{"formula": "open-framework Si (Si24)", "sg": "Cmcm", "case": "+1% biaxial strain in the (010) plane", "xc": "r2SCAN", "calculated band gap [eV]": 0.68, "experiment": "unstrained Si (orthorhombic o-Si24 (CAS zeolite type), Cmcm): band gap 1.3 eV (quasidirect, approximate)"}
{"formula": "Ca4AsSbO", "sg": "I4mm", "case": "+0.8% biaxial strain in the (100) plane", "xc": "GW (G₀W₀@PBE)", "calculated band gap [eV]": 2.23}
{"formula": "TaAsO5", "sg": "P4/nmm", "xc": "r2SCAN", "calculated band gap [eV]": 4.33}
{"formula": "MoTa2NbB4", "sg": "Amm2", "xc": "r2SCAN+D3(BJ)", "calculated band gap [eV]": 0.00}
{"formula": "Sc3RbK2Te6", "sg": "Cm", "xc": "M06", "calculated band gap [eV]": 2.32}
{"formula": "FeV", "sg": "Pm-3m", "xc": "PBEsol", "calculated band gap [eV]": 0.00}
{"formula": "ordered Mg0.25Cd0.25Zn0.5O", "sg": "Amm2", "xc": "SCAN+rVV10", "calculated band gap [eV]": 1.05}
{"formula": "PtPdBa2Te2", "sg": "Pc", "xc": "HISS", "calculated band gap [eV]": 0.91}
{"formula": "Hf2VN3", "sg": "Immm", "xc": "r2SCAN", "calculated band gap [eV]": 0.00}
{"formula": "Li2BaSbP", "sg": "I4mm", "case": "on the lattice of Li2BaAsP", "xc": "HSE06", "calculated band gap [eV]": 0.48}
{"formula": "cubic gallium nitride", "case": "+2.4% biaxial strain in the (110) plane", "xc": "r2SCAN", "calculated band gap [eV]": 1.76, "experiment": "unstrained GaN (zincblende, F-43m): band gap 3.3 eV (0 K, direct)"}
{"formula": "TiMn2Ga", "sg": "Fm-3m", "case": "-1.2% biaxial strain in the (001) plane", "xc": "LDA", "remark": "doubtful", "calculated band gap [eV]": 0.00}
{"formula": "Li5Pd", "sg": "P-62m", "xc": "HSE06", "calculated band gap [eV]": 0.00}
{"formula": "ordered HfTa0.5Nb0.5Si0.5Ge0.5", "sg": "C2/c", "xc": "r2SCAN", "calculated band gap [eV]": 0.00}
{"formula": "SnPb4Te5", "sg": "Immm", "xc": "HSE06", "calculated band gap [eV]": 0.89, "experiment": "Pb0.8Sn0.2Te (alloy, Fm-3m): band gap 0.21 eV (300 K, p-type, near-surface region, from extrapolation of capacitance curve, electrolyte capacitance-voltage)"}
{"formula": "ZrRu2Sn", "sg": "Fm-3m", "xc": "r2SCAN+SOC", "calculated band gap [eV]": 0.00}
{"formula": "RbCl2F", "sg": "P4/mmm", "case": "+1% uniaxial strain along [100], other dimensions held", "xc": "HSE06", "calculated band gap [eV]": 4.16}
{"formula": "ordered Sn0.25Si0.75", "sg": "P-4m2", "case": "at 1 GPa", "xc": "PBE0", "calculated band gap [eV]": 1.41}
{"formula": "Ga3CuP2S2", "sg": "P-4m2", "case": "on the lattice of CuIn3P2S2", "xc": "PBEsol", "calculated band gap [eV]": 0.00}
{"formula": "Al6PAs4Sb", "sg": "P3m1", "case": "on the lattice of Ga6PAs4Sb", "xc": "HSE06", "calculated band gap [eV]": 1.22}
{"formula": "PtIrNiV", "sg": "Pmmm", "xc": "HSE06", "calculated band gap [eV]": 0.00}
{"formula": "In2Sc2LuN5", "sg": "Imm2", "xc": "r2SCAN", "calculated band gap [eV]": 1.57}
{"formula": "CuPt-ordered In0.5Al0.5P", "sg": "R3m", "case": "at 3 GPa", "xc": "r2SCAN+rVV10", "calculated band gap [eV]": 1.54, "experiment": "In0.5Al0.5P (alloy, F-43m): smallest direct gap 2.69 eV (film, 5 K)"}
{"formula": "Bi2Au2O2SSe", "sg": "P4mm", "xc": "HSE06", "calculated band gap [eV]": 0.80}
{"formula": "Al2BPAs2", "sg": "P3m1", "case": "at 6 GPa", "xc": "HSE06", "calculated band gap [eV]": 1.27}
{"formula": "tetragonal barium peroxide", "sg": "I4/mmm", "case": "-3% uniaxial strain along [100]", "xc": "HSE06", "calculated band gap [eV]": 3.88}
{"formula": "SrRu2P2", "sg": "Fmmm", "xc": "r2SCAN", "calculated band gap [eV]": 0.00}
{"formula": "TiLa2MgO6", "sg": "C2/m", "xc": "DD-RSH-CAM", "calculated band gap [eV]": 6.30}
{"formula": "GaKSi", "sg": "P-6m2", "xc": "r2SCAN+D3(BJ)", "calculated band gap [eV]": 0.36}
{"formula": "MoNAs", "sg": "C2/m", "xc": "PBEsol", "calculated band gap [eV]": 0.00}
{"formula": "CdNa2Cl4", "sg": "Cmmm", "case": "on the lattice of Na2CdBr4", "xc": "r2SCANh", "calculated band gap [eV]": 5.10}
{"formula": "TaSi7C2Ge6", "sg": "Imm2", "xc": "TPSS", "calculated band gap [eV]": 0.00}